First-principles data

Formula  Symmetry  System  experimental value  Method  Remark  Result
Cd6SSe4Te  P3m1  -  -  PBE  -  mean atomic volume 30.1 A^3/atom
TlBiS2  R-3m  on the lattice of TlInS2  -  PBEsol  -  mean density of states in a window of roughly ±0.2 eV centred on E_F 0.054 states/eV per atom
WMoP2Br2  P-6m2  -  -  PBE+D3(BJ)  -  ΔE_f -0.02 eV per atom
InGaN2  P3m1  -  -  LDA  doubtful  ΔE_f -0.38 eV per atom
Ga2AlAs3  I-4m2  uniaxial strain ∥ [110]: +1%  -  PBE  doubtful  low-frequency dielectric constant 16.2
Ba2ScTaO6  P4/mmm  uniaxial strain ∥ [100]: +1.5%  unstrained Ba2ScTaO6 (Fm-3m): band gap = 4.66 eV (powder, diffuse reflectance)  HSE06  -  calculated minimum vertical band gap 2.521 eV
Sn2STe  Pm  on the lattice of Ge2STe  -  LDA  -  mean density of states in a window of roughly ±0.2 eV centred on E_F 0.166 states/eV per atom; mean Fermi speed 5.097 10⁵ m/s
GaBP2  P-4m2  -  -  PBEsol+D3(BJ)  without LO-TO splitting  top zone-centre optical mode 687 cm-1
Ta2Cr3NbC6  Pmmm  uniaxial strain ∥ [010]: +1.5%  -  LDA  -  mean density of states in a window of roughly ±0.4 eV centred on E_F 0.692 states/eV per atom; spin polarization near the Fermi level 34.76 %; maximum local spin moment 1.625 μ_B
InVN2Cl2  Cm  -  -  PBE+rVV10L  doubtful: it includes the strain energy of another functional's geometry  ΔE_f -0.61 eV per atom
full-Heusler TaRu2Al  -  in the MoRu2Al lattice  -  PBEsol  -  calculated VBM–CBM gap 0.00 eV
Mn3PtTe4  C2/m  FM state  -  LDA  -  ΔE_f 0.12 eV per atom
Al4P3Sb  Amm2  in the Al4P3As lattice  -  HSE06  -  calculated VBM–CBM gap 0.82 eV
RuCo3GeSi3  R3  -1.5% (0001) biaxial strain  -  PBEsol  -  net spin moment 0.11 μB per atom
SnSi5C4Ge2  Pmm2  -  -  PBE  -  mean atomic volume 14.6 A^3/atom
PbMgSeTe  R3m  -  -  PW91  -  hole effective mass (harmonic mean over directions) 0.274 m₀